Simulation summary

With r2SCAN, we obtain for silicon carbide in Pmm2 a mass density of 3.124 g cm⁻³, a nearest-neighbor distance averaged over all atoms of 1.823 Å, a lattice parameter along the a axis of 2.918 Å, a unit-cell edge length b of 6.710 Å, a lattice constant c of 4.354 Å and an average nearest-neighbor distance at the 4-coordinate C site of 1.792 Å. When SiC (moissanite (hexagonal), P63mc) is measured, the density is 3.2 g/cm³.
With PBEsol, we obtain for SrPbTi$_2$O$_6$ in Imm2 a mass density of 6.693 g cm⁻³, a nearest-neighbor distance averaged over all atoms of 2.023 Å, a lattice parameter along the a axis of 5.551 Å, a unit-cell edge length b of 7.785 Å, a lattice constant c of 5.587 Å and an average nearest-neighbor distance at the 12-coordinate Pb site of 2.781 Å.
With PBE, we obtain for In$_2$PN in P3m1 a mass density of 5.433 g cm⁻³, a nearest-neighbor distance averaged over all atoms of 2.296 Å, a lattice parameter along the a axis of 3.875 Å, a lattice constant c of 6.454 Å and an average nearest-neighbor distance at the 4-coordinate N site of 2.283 Å.
Calculations on K$_2$TiTeO$_6$ in Amm2 with PBEsol yield a mass density of 4.706 g cm⁻³, a nearest-neighbor distance averaged over all atoms of 2.036 Å, a lattice parameter along the a axis of 7.907 Å, a unit-cell edge length b of 5.580 Å, a lattice constant c of 5.593 Å and an average nearest-neighbor distance at the 4-coordinate Te site of 1.927 Å.
Calculations on SrBi$_2$TiO$_6$ in R32 with PBEsol yield a mass density of 6.686 g cm⁻³, a nearest-neighbor distance averaged over all atoms of 2.058 Å, a lattice parameter along the a axis of 6.018 Å, a lattice constant c of 15.43 Å and an average nearest-neighbor distance at the 6-coordinate Bi site of 2.368 Å.
With PBEsol, we obtain for Mg2Pb3As3 in P4mm a mass density of 7.882 g cm⁻³, a nearest-neighbor distance averaged over all atoms of 2.914 Å, a lattice parameter along the a axis of 5.004 Å and an average nearest-neighbor distance at the 12-coordinate Pb site of 3.381 Å.
Calculations on NiMn$_2$Se$_4$ in Fd$\bar{3}$m (uniaxial strain ε = -0.75% along [001]) with PBE (remark: doubtful) yield a mass density of 5.940 g cm⁻³, a nearest-neighbor distance averaged over all atoms of 2.372 Å, a minimum first-shell distance around Mn of 2.510 Å, a maximum distance from Mn to its first-shell neighbors of 2.518 Å and a mean strain normal to the load axis of 0.196 %.
With PBE, we obtain for MnGe$_3$SSe$_3$ in R3m a mass density of 5.258 g cm⁻³, a nearest-neighbor distance averaged over all atoms of 2.742 Å, a lattice parameter along the a axis of 3.927 Å, a lattice constant c of 38.44 Å and an average nearest-neighbor distance at the 6-coordinate Mn site of 2.717 Å.
Calculations on ZrHfS$_3$Se in P3m1 with PBE+D3(BJ) yield a mass density of 5.520 g cm⁻³, a nearest-neighbor distance averaged over all atoms of 2.568 Å, a lattice parameter along the a axis of 3.644 Å, a lattice constant c of 11.63 Å and an average nearest-neighbor distance at the 6-coordinate Hf site of 2.599 Å.
Calculations on InB$_5$N$_3$As$_3$ in Cm with PBEsol yield a mass density of 4.966 g cm⁻³, a nearest-neighbor distance averaged over all atoms of 1.671 Å, a lattice parameter along the a axis of 6.048 Å, a unit-cell edge length b of 9.357 Å, a lattice constant c of 5.286 Å and a β angle of the conventional unit cell of 103.1 deg.
Calculations on InTe in Fm-3m with PBE+D3(BJ) yield a mass density of 6.802 g cm⁻³, a nearest-neighbor distance averaged over all atoms of 3.093 Å, a lattice parameter along the a axis of 6.186 Å and a shortest In–X distance (X any atom) of 3.093 Å. Experimentally, it has a = 6.177 Å (298 K). Experimentally, InTe (tetragonal, I4/mcm) has a density of 6.29 g/cm³.
With PBE, we obtain for Li$_2$Fe$_2$PAs in P4mm (AFM, alternating (001) planes) a mass density of 4.590 g cm⁻³ and a nearest-neighbor distance averaged over all atoms of 2.382 Å.
Calculations on Ta$_4$Al$_3$C$_6$ in P6$_3$/mmc with PBEsol yield a mass density of 10.17 g cm⁻³, a nearest-neighbor distance averaged over all atoms of 2.094 Å, a lattice parameter along the a axis of 3.226 Å, a lattice constant c of 31.78 Å and an average nearest-neighbor distance at the 6-coordinate Ta site of 2.272 Å.
With PBEsol, we obtain for ZrMnSn$_2$ in Pmm2 (AFM, alternating (100) planes) a mass density of 7.838 g cm⁻³ and a nearest-neighbor distance averaged over all atoms of 2.863 Å.
Calculations on vacancy-ordered double perovskite cesium tin(IV) iodide (ε$_{biax}$ = -3% in the (001) plane) with PBEsol yield a mass density of 5.075 g cm⁻³, a nearest-neighbor distance averaged over all atoms of 3.109 Å, a minimum first-shell distance around Cs of 3.964 Å, a maximum distance from Cs to its first-shell neighbors of 4.094 Å and a strain perpendicular to the (001) plane of 3.289 %.
Calculations on TaSSe in P$\bar{6}$m2 with PBE+D3(BJ) yield a mass density of 8.026 g cm⁻³, a nearest-neighbor distance averaged over all atoms of 2.532 Å, a lattice parameter along the a axis of 3.360 Å, a lattice constant c of 12.36 Å and an average nearest-neighbor distance at the 6-coordinate Ta site of 2.532 Å.